Computed values

At the r2SCAN+rVV10 level, a sheet of S1 Te3 W2 shows an electron affinity of 3.81 eV.

At the HSEsol level, a sheet of Hf2Se3S (remark: doubtful: it includes the strain energy of another functional's geometry) shows an energy of mixing from HfSe2 and HfS2 as such sheets of 2.124 meV/atom.

According to DFT (PBEsol), Pb substituting for Na (site 2 of 3) in Na2TaO3 (C2/m) (1 in 12) has a substitution energy of 4.36 eV.

According to DFT (PBEsol), β-LiPb (110) (Pm-3m) (t_film = 7.4 Å) has a mean distance to the nearest neighbour of 3.037 Å, a distance between the film's outermost nuclei of 5.019 Å and a shortest distance between two atoms of 3.037 Å.

At the DFT (PBEsol) level, Pd incorporated on the Ni sublattice (Pd_Ni) (site 3 of 3) in rhombohedral intermetallic PtNi6 (R-3m) (x_Pd = 4.17%) shows a lattice constant a of 2.559 Å, a lattice constant c of 42.50 Å, a mean distance from the doped site to its 12 nearest neighbours of 2.539 Å and a change in volume per atom of 1.384 %.

According to DFT (PBE), orthorhombic Cl2 Li1 Na1 O8 (010) (Amm2) (t_film = 3.4 Å) has an ionization potential of 7.42 eV.

At the DFT (PBE) level, the (010) facet of orthorhombic yttrium scandium indium nitride (YSc3InN5) (Imm2) (t_film = 9.2 Å) shows an ionization potential of 3.77 eV.

At the DFT (PBE) level, γ-TeO2 (010) (P2_12_12_1) (t_film = 7.7 Å) shows an electron affinity of 2.89 eV.

At the DFT (PBEsol) level, Cr incorporated on the Mo sublattice (Cr_Mo) in a sheet of tungsten molybdenum oxide (WMoO4) (1-in-6 replacement) (remark: doubtful) shows an ionization potential of 6.54 eV.

According to DFT (PBEsol), a sheet of Mo4 S3 Se4 Te1 has a mean electron effective mass of 0.69 electron masses.

At the r2SCAN meta-GGA level, rhombohedral titanium chromium carbide (TiCrC2) (R-3m) shows a lattice constant a of 2.949 Å, a lattice constant c of 14.53 Å, a density of 5.638 g/cm³, a mean distance to the nearest neighbour of 2.072 Å and a shortest distance between two atoms of 2.054 Å.

According to r2SCAN meta-GGA, Ge incorporated on the Ga sublattice (Ge_Ga) in monoclinic InGaO3 (C2/m) (1-in-6 replacement) (remark: doubtful: it includes the strain energy of another functional's geometry) has a substitution energy of 1.87 eV.

At the DFT (PBEsol) level, the (001) facet of monoclinic ruthenium nickel silicide (RuNiSi2) (P2_1) (t_film = 13.7 Å) shows a mean distance to the nearest neighbour of 2.359 Å, a distance between the film's outermost nuclei of 12.10 Å and a shortest distance between two atoms of 2.329 Å.

At the DFT (PBE) level, a sheet of VTaTe4 (P2/m) (2 layers) shows a work function of 4.41 eV.

At the PBE+D3(BJ) level, Bi incorporated on the Te sublattice (Bi_Te) (site 1 of 2) in trigonal Mo2 S1 Se1 Te2 (P3m1) (1-in-8 replacement) shows a substitution energy of 1.08 eV.

At the DFT (PBEsol) level, a (11-20) film of nickel arsenide (NiAs) (roughly 7 Å in thickness, outermost Ni sites occupied by Mn) shows a work function of 4.78 eV.

At the DFT (PBE) level, monoclinic Ge1 Pd1 Pt3 Si3 (Pm) shows a lattice constant a of 5.699 Å, a lattice constant b of 3.616 Å, a lattice constant c of 6.084 Å and a β of the conventional cell of 90.09 °.

According to DFT (PBEsol), Ta incorporated on the Mo sublattice (Ta_Mo) in cubic intermetallic TiMo3 (Pm-3n) (1-in-24 replacement) has a substitution energy of -0.06 eV.

At the DFT-LDA level, Bi incorporated on the Sn sublattice (Bi_Sn) (site 1 of 2) in trigonal tin nitride (Sn3N4) (P31c) (1-in-12 replacement) (remark: doubtful) shows a net spin moment of the cell of 0.379 μB and a largest spin moment on one atom of 0.095 μB.

According to DFT (PBEsol), Hf substituting for Ti in TiSi (Cmmm) (1 in 16) has a lattice constant a of 3.626 Å, a lattice constant b of 4.162 Å, a lattice constant c of 3.793 Å, a mean distance from the doped site to its 12 nearest neighbours of 2.790 Å and a change in volume per atom of 1.369 %.

According to rev-vdW-DF2, rhombohedral Cd1 Hg1 Se1 Te1 (11-20) (R3m) (t_film = 8.9 Å) has a calculated band gap of 0.78 eV.

At the DFT (PBEsol) level, orthorhombic tridymite (SiO2) (C2221) shows a lattice constant a of 4.982 Å, a lattice constant b of 8.841 Å, a lattice constant c of 8.311 Å, a density of 2.180 g/cm³, a mean distance to the nearest neighbour of 1.615 Å and a shortest distance between two atoms of 1.610 Å. Experimentally, it has a = 5.034, b = 8.755, c = 8.212 Å (diffraction, on the paper's own axes) and a density of 2.26 g/cm³ (α-tridymite).

According to DFT (PBEsol), the (110) surface of fluorite-type LuH2 (Fm-3m) (8.8 Å film) has a calculated band gap of 0.00 eV. When bulk LuH2 (Fm-3m) is measured, the band gap is 0 eV (a metal, no gap).

According to PET-OMAD-S+D3(BJ) (machine-learned potential), rhombohedral Bi1 S1 Sb1 Te2 (R3m) (remark: without LO-TO splitting) has a highest zone-center phonon frequency of 208 cm⁻¹.

At the DFT (PBEsol) level, the (001) surface of B20 NiSi (P213) (4.5 Å film) shows a density of states within about 0.2 eV of the Fermi level of 0.401 states/eV per atom.

According to DFT (PBEsol), the (11-20) facet of rhombohedral zirconium titanium nitride (ZrTiN2) (R-3m) (t_film = 6.2 Å) has a surface energy of 2.89 J/m².

At the PET-OMat-S (machine-learned potential) level, rhombohedral Cd1 Pb4 S1 Te4 (R3m) shows a shear modulus (Hill average) of 5.41 GPa, a Young's modulus (Hill average) of 15.52 GPa, an elastic constant C11 of 49.12 GPa, an elastic constant C12 of 39.14 GPa, an elastic constant C13 of 30.23 GPa and an elastic constant C33 of 52.63 GPa.

According to PET-OMat-S (machine-learned potential), rhombohedral Hg1 Mg1 Se1 Te1 (R3m) has a shear modulus (Hill average) of 13.92 GPa, a Young's modulus (Hill average) of 37.17 GPa, an elastic constant C11 of 63.04 GPa, an elastic constant C12 of 30.46 GPa, an elastic constant C13 of 23.28 GPa and an elastic constant C33 of 59.22 GPa.

At the DFT (PBEsol) level, rhombohedral sodium lithium tantalum oxide (NaLi3Ta4O12) (R32) (remark: doubtful: the cell and its end members may not have kept one structure) shows an energy of mixing from LiTaO3 and NaTaO3 in the R-3c structure of 11.56 meV/atom.

According to DFT (PBEsol), a neutral Li monovacancy (V_Li) in rhombohedral lithium platinum osmium oxide (Li2PtOsO6) (R-3) (40-atom supercell, elemental reference states) (remark: doubtful: it includes the strain energy of another functional's geometry) has a formation energy of 3.46 eV.

At the PW91 level, trigonal Al2 Si1 (P-3m1) shows a density of states within about 0.2 eV of the Fermi level of 0.404 states/eV per atom and a mean Fermi velocity of 13.58 10⁵ m/s.

At the DFT (PBE) level, monoclinic intermetallic RuRh5 (100) (C2/m) (t_film = 5.7 Å) shows a density of states within about 0.2 eV of the Fermi level of 1.354 states/eV per atom.